Calculated properties

Crystal	Symmetry	Case	experiment	Functional	Remark	Result
Hf2SSeTe2	Pmm2, No. 25	-	-	DFT-PBEsol	-	reflectivity at 589 nm 39.75 %; 193 nm refractive index 1.964
Ga4In4P5As3	Pmm2	-	-	PET-OMat-S (machine-learned potential)	without LO-TO splitting	top zone-centre optical mode 330 1/cm
LaLuO3	P3m1	-0.8% biaxial strain in the (11-20) plane	LaLuO3 (Pnma): optical gap = 5.6 eV (at an unstated temperature, on a single crystal)	HSE06@PBE	-	calculated band gap 5.95 eV
BaZnGe2O6	R-3, No. 148	-	-	DFT-HSE06	-	enthalpy of formation -1.96 eV/atom
Ca2SiSe4	Cmmm, No. 65	-	-	SevenNet-l3i5 (machine-learned potential)	-	bulk modulus 42 GPa
FeCo4Pt	P6/mmm	-	-	rVV10	-	mean density of states in a window of roughly ±0.2 eV centred on EF 0.851 states/eV per atom; spin polarisation in the vicinity of the Fermi level -67.19 %; maximum atom-resolved spin moment 2.719 μB; MAE (positive for easy axis) -0.805 meV/atom; K_MCA (> 0 for an easy axis) -10.52 MJ/m³; orbital moment m_orb of the most strongly magnetic element 0.061 μB
MnIr3Al2	P-3m1	at 10 GPa	-	PBEsol+DMFT	-	largest persistent d-electron local moment in the paramagnet 3.600 μB; max. instantaneous d moment 3.757 μB
Ti3Pd5	P4/mmm	+2.4% uniaxial strain along [100], other dimensions held	-	DFT-PBEsol	-	mean density of states in a window of roughly ±0.2 eV centred on EF 0.679 states/eV per atom; strain energy Es 4.915 meV/atom; σ (uniaxial, tension positive) 4.862 GPa
LaYH2I4	C2/m, No. 12	-	-	PET-OMat-S+D3(BJ) (machine-learned potential)	-	bulk modulus 28 GPa
TaIrCuIn	F-43m	-	-	WC	doubtful: the gap is so narrow that the bands may be inverted	electron effective mass 1.18 m_0
CuGa3	Cmmm, No. 65	-	-	r2SCAN-L	-	mean density of states in a window of roughly ±0.2 eV centred on EF 0.370 states/eV per atom; mean Fermi speed 11.24 10⁵ m/s
KBrI6	C2/m, No. 12	-	-	DFT-PBEsol	-	average distance from the I site to its first coordination shell 2.767 Å
W2Co3PtNi2	Pmm2, No. 25	-	-	DFT-r2SCAN	-	mean density of states in a window of roughly ±0.2 eV centred on EF 0.729 states/eV per atom; isotropic shear modulus μ (Hill approximation) 116.2 GPa; Hill-averaged Young's modulus 307.6 GPa; ν_VRH 0.323; aggregate compressional wave velocity VP 5.502 km s⁻¹; S-wave velocity of the polycrystalline material 2.814 km s⁻¹
Co2CuSn4	C2/m	-	-	PET-OMat-S (machine-learned potential)	-	mean atomic volume 20.9 Å³ per atom
CoPt7	Fm-3m, No. 225	(001) plane strained biaxially by +2%	-	MEAM (force field)	-	strain energy Es 7.607 meV/atom; mean in-plane stress σ∥ (positive = tensile) 3.910 GPa
SnMgS2	I-42d	-	-	DFT-HSE06	-	calculated band gap 1.20 eV